First-principles data

DFT (PBEsol) predicts that PdAuSn8 (C222) (+0.8% uniaxial strain along [010]) has a cell length a of 6.468 Å, a length of lattice vector b of 11.67 Å, a lattice parameter c of 6.421 Å, a calculated density of 8.585 g/cm^3, a nearest-neighbor distance averaged over all atoms of 2.797 Å and a shortest bond length from Pd to its first coordination sphere of 2.789 Å.
PBE+D3(BJ) gives HfZr3Se8 (P-3m1) (+0.8% biaxial strain in the (0001) plane) a cell length a of 7.528 Å, a lattice parameter c of 6.027 Å, a calculated density of 6.084 g/cm^3, a nearest-neighbor distance averaged over all atoms of 2.681 Å, a shortest bond length from Hf to its first coordination sphere of 2.675 Å and a longest Hf bond length in the first coordination shell of 2.675 Å.
DFT (PBEsol) gives cinnabar HgTe (P3121) a cell length a of 4.517 Å, a lattice parameter c of 10.17 Å, a calculated density of 9.102 g/cm^3, a nearest-neighbor distance averaged over all atoms of 2.743 Å, a shortest bond length from Hg to its first coordination sphere of 2.743 Å and a longest Hg bond length in the first coordination shell of 3.092 Å. Measurements on HgTe (zincblende, F-43m) find a density of 8.08 g/cm³.
DFT (PBEsol) gives FeB-type YNi (Pnma) (+1.6% biaxial strain in the (001) plane) a cell length a of 7.146 Å, a length of lattice vector b of 4.139 Å, a lattice parameter c of 5.291 Å, a calculated density of 6.264 g/cm^3, a nearest-neighbor distance averaged over all atoms of 2.642 Å and a shortest bond length from Y to its first coordination sphere of 2.796 Å. As measured, YNi (Pnma) has a = 7.156, b = 4.124, c = 5.515 Å (diffraction, on the paper's own axes).
DFT (PBEsol) predicts that BaSrTi2O6 (Fm-3m) (+0.75% uniaxial strain along [111]) has a cell length a of 7.887 Å, a calculated density of 5.642 g/cm^3, a nearest-neighbor distance averaged over all atoms of 2.133 Å, a shortest bond length from Sr to its first coordination sphere of 2.780 Å, a longest Sr bond length in the first coordination shell of 2.797 Å and a mean strain normal to the load axis of -0.169 %.
DFT (PBEsol) gives SiGe (P3m1) (-3% biaxial strain in the (11-20) plane) a cell length a of 3.865 Å, a lattice parameter c of 18.63 Å, a calculated density of 4.062 g/cm^3, a nearest-neighbor distance averaged over all atoms of 2.343 Å, a shortest bond length from Si to its first coordination sphere of 2.304 Å and a longest Si bond length in the first coordination shell of 2.391 Å.
DFT (PBEsol) gives CuCo2InO4 (C2/m) a cell length a of 12.36 Å, a length of lattice vector b of 2.843 Å, a lattice parameter c of 4.878 Å, a calculated density of 7.031 g/cm^3, a nearest-neighbor distance averaged over all atoms of 1.941 Å and a β (conventional cell) of 96.98 deg.
DFT (PBE) predicts that BaCaTi2O6 (Pmm2) has a cell length a of 3.881 Å, a length of lattice vector b of 7.778 Å, a lattice parameter c of 4.296 Å, a calculated density of 4.727 g/cm^3 and a nearest-neighbor distance averaged over all atoms of 2.021 Å.
DFT (PBEsol) predicts that Ni2SiO4 (Fd-3m) has a cell length a of 8.021 Å, a calculated density of 5.391 g/cm^3 and a nearest-neighbor distance averaged over all atoms of 1.775 Å. Experimentally, it has a = 8.044 Å (single crystal, 296 K, single-crystal X-ray diffraction at 23 C) and a density of 5.346 g/cm³ (spinel, from X-ray cell).
DFT (PBE) gives ScGaN2 (R-3m) (+1.5% uniaxial strain along [0001]) a cell length a of 3.134 Å, a lattice parameter c of 15.17 Å, a calculated density of 5.506 g/cm^3, a nearest-neighbor distance averaged over all atoms of 2.195 Å, a shortest bond length from N to its first coordination sphere of 2.182 Å and a longest N bond length in the first coordination shell of 2.234 Å.
DFT-LDA predicts that InGa4N5 (R3m) (-3% biaxial strain in the (0001) plane) has a cell length a of 3.120 Å, a lattice parameter c of 40.30 Å, a calculated density of 6.797 g/cm^3, a nearest-neighbor distance averaged over all atoms of 1.926 Å, a shortest bond length from In to its first coordination sphere of 2.047 Å and a longest In bond length in the first coordination shell of 2.135 Å.
r2SCAN meta-GGA gives Cu2CdSnO4 (C2/m) (+0.75% biaxial strain in the (001) plane) a cell length a of 11.88 Å, a length of lattice vector b of 3.283 Å, a lattice parameter c of 5.892 Å, a calculated density of 6.219 g/cm^3, a nearest-neighbor distance averaged over all atoms of 1.925 Å and a shortest bond length from Sn to its first coordination sphere of 2.041 Å.